With GGA-PBEsol, we obtain for Ga3Al3P2Sb4 [P3m1] an average volume per atom of 25.9 Å³/atom.
Calculations on ordered In0.25Al0.75P0.5Sb0.5 [Cm] (ε_biax = -2% in the (001) plane) with HSE06 hybrid DFT yield a calculated bandgap energy of 1.34 eV.
With GGA-PBEsol, we obtain for Cd5ZnS4Se2 [P3m1] a calculated minimum direct band gap of 0.610 eV.
With TM, we obtain for TiSi2C3 [P3m1] (external pressure of 10 GPa) an average volume per atom of 10.7 Å³/atom.
With GGA-PBEsol, we obtain for CsLi2SbBr6 [R-3] an E_f of -1.38 eV atom⁻¹.
With rVV10, we obtain for ordered AlTe0.25Se0.5S0.25 [Pm] a calculated bandgap energy of 1.02 eV.
With SevenNet-l3i5 (machine-learned potential), we obtain for Pd2Ni intermetallic [I4/mmm] (remark: doubtful: it relaxed to a cell whose proportions differ from the given one's by over 8%) an average volume per atom of 13.9 Å³/atom.
With PET-OMAD-S (machine-learned potential), we obtain for Y2VSbO8 [I-4m2] an average volume per atom of 13.9 Å³/atom.
Calculations on La3YSb2Se2 [Pm] with r2SCAN meta-GGA yield an average volume per atom of 30.6 Å³/atom.
With r2SCAN meta-GGA, we obtain for rock-salt PbSe a maximum zone-centre phonon frequency ω_max of the modelled cell of 149.4 1/cm.
Calculations on Ga2AlAsSb2 [Imm2] with GGA-PBEsol yield a lowest optical-branch frequency at the BZ center (negative for an imaginary mode) of 55.69 1/cm.
Calculations on Ca3Tl3SeS2Cl3 [Cm] (+2% uniaxial strain along [100]) with DFT-LDA yield a calculated minimum direct band gap of 2.608 eV.
With r2SCAN meta-GGA, we obtain for NaGaO2 (sodium gallium oxide) [R-3m] an average volume per atom of 12.3 Å³/atom. In the lab, NaGaO2 (Pna21) shows a volume of 13.12 Å³/atom (diffraction).
Calculations on AgAlSTe [I212121] with GGA-PBEsol yield an effective mass of electrons of 0.17 m₀.
Calculations on RuPtAgAl3 intermetallic [Amm2] (cell parameters taken from RuPtCuAl3) with r2SCAN meta-GGA yield an electrical resistivity at 300 K of 29.3 micro-ohm cm.
Calculations on c-BAs (under uniaxial strain of +1.6% in the [110] direction) with GGA-PBEsol yield an average volume per atom of 13.7 Å³/atom. Experiment gives unstrained BAs (F-43m) a volume of 13.63 Å³/atom (diffraction).